DFT results

## CaRhO₆Cl (space group P312)
DFT-HSE06 results
computed smallest direct gap: 2.646 eV

## InGaPAs (space group P3m1)
PBEsol+D3(BJ) results
remark: doubtful: the gap is so narrow that the bands may be crossed or inverted
computed smallest direct gap: 0.036 eV

## ScZnAlO₄ (space group R3m), -3.6% uniaxial strain along [0001]
PBE0 results
computed smallest direct gap: 5.954 eV

## HfZrGe₂O₈ (space group I-4m2), +1.6% biaxial strain in the (100) plane, other dimensions held
DFT-HSE06 results
computed smallest direct gap: 6.009 eV

## ferroelectric LiNbO3 (space group R3c), -1% biaxial strain in the (0001) plane
DFT-PBEsol results
computed smallest direct gap: 3.522 eV
expt.: unstrained LiNbO3 (R3c): smallest direct gap 3.9 eV (single crystal, 298 K, direct transition)

## ScSb₂Se₂S₂Br (space group C2/m)
r2SCAN+rVV10 results
computed smallest direct gap: 1.607 eV

## lithium hexafluorostannate (space group P-31m), on the lattice of Li2PbF6
DFT-HSE06 results
computed smallest direct gap: 7.774 eV

## diindium pentatelluride (space group I4/m), -4.5% biaxial strain in the (001) plane
DFT-r2SCAN results
computed smallest direct gap: 1.061 eV

## TiGeSi2O8 (space group Immm), +0.8% biaxial strain in the (001) plane
DSH results
computed smallest direct gap: 4.954 eV

## W₂SnS₃Se₃ (space group Cm)
HSE06+D3(BJ) results
computed smallest direct gap: 1.052 eV

## Ba₂IrH₅ (space group I4mm), on the lattice of Sr2IrH5
PBEsol+SOC results
computed smallest direct gap: 0.433 eV

## indium sesquioxide (space group C2/m)
DD-RSH-CAM+SOC results
computed smallest direct gap: 3.655 eV
expt.: In2O3 (Ia-3): optical gap 3.7 eV (roughly, the onset of strong absorption, above a weak onset, at an unstated temperature)